Calculated properties

the lithium chloride LiCl3 (space group No. 166) was studied in DFT-LDA, where its average volume per atom equals 20.6 A^3/atom. Al4PAs3 (space group R3m) (+2% biaxial strain in the (0001) plane) was studied in DFT (PBEsol), where its average volume per atom equals 22.9 A^3/atom. Within DFT-LDA, Ba3PCl3 (space group No. 221) is found to have an average volume per atom of 34.7 A^3/atom. Within HSE06 hybrid DFT, the calcium silver phosphide CaAg4P2 (space group No. 65) (pressure: 5 GPa) is found to have an average volume per atom of 17.6 A^3/atom. Within HISS, Ge4S7O (space group P1) is found to have an average volume per atom of 23.0 A^3/atom. Within optB88-vdW, CoAuIn4 (space group P4/mmm) is found to have an average volume per atom of 22.1 A^3/atom. ordered YSi1.5Ge0.5 (space group No. 20) was studied in r2SCAN meta-GGA, where its average volume per atom equals 19.8 A^3/atom. Within HSE06 hybrid DFT, Cd4Mg3Se2Te5 (space group R3m) is found to have an average volume per atom of 32.6 A^3/atom. Cd4MnSe2Te3 (space group No. 44) was studied in BEEF-vdW (remark: not the ground state), where its average volume per atom equals 33.6 A^3/atom. fct FePt (pressure: 3 GPa) was studied in MACE-MPA-0 (machine-learned potential), where its average volume per atom equals 13.9 A^3/atom. Experimentally, FePt (P4/mmm) at ambient pressure has a volume of 13.70 Å³/atom (diffraction). the chromium gallium carbide Cr2GaC (space group No. 12) was studied in PET-OMat-S (machine-learned potential), where its average volume per atom equals 11.3 A^3/atom. CsRb2At3 (space group No. 164) was studied in HSE06 hybrid DFT, where its average volume per atom equals 58.1 A^3/atom. Within r2SCAN meta-GGA, ordered MgS0.5Se0.5 (space group No. 166) is found to have an average volume per atom of 19.0 A^3/atom. intermetallic TiRhCu (space group No. 107) was studied in r2SCAN+rVV10, where its average volume per atom equals 13.6 A^3/atom. Within SevenNet-l3i5 (machine-learned potential), the hafnium niobium titanium nitride HfNb2TiN2 (space group No. 6) is found to have an average volume per atom of 13.8 A^3/atom. Within DFT-LDA, Ag2Ga2STe3 (space group No. 5) (pressure: 1.5 GPa) is found to have an average volume per atom of 25.9 A^3/atom. Within rSCAN, SrZrO2Se (space group No. 99) is found to have an average volume per atom of 19.5 A^3/atom. L10 MnAl ((110)-plane biaxial strain: -1.6%) was studied in r2SCAN meta-GGA, where its average volume per atom equals 13.2 A^3/atom. Within r2SCAN meta-GGA, the lanthanum zinc aluminum silicide La3ZnAl3Si2 (space group No. 189) is found to have an average volume per atom of 22.5 A^3/atom. Cd3Ga3As3SeS2 (space group No. 8) was studied in SevenNet-0 (machine-learned potential), where its average volume per atom equals 25.4 A^3/atom. C2ClNO (space group No. 2) (pressure: 1.5 GPa) was studied in HSE06+D3(BJ), where its average volume per atom equals 15.7 A^3/atom. Within SCAN, the lanthanum silver cadmium arsenide LaAgCdAs2 (space group No. 156) is found to have an average volume per atom of 24.0 A^3/atom. the potassium lithium iridium hydride K2LiIrH6 (space group No. 164) was studied in PBEsol0+SOC, where its average volume per atom equals 13.7 A^3/atom. Within r2SCAN meta-GGA, Zr2Ti2Pd3PtSi4 (space group No. 42) is found to have an average volume per atom of 17.7 A^3/atom.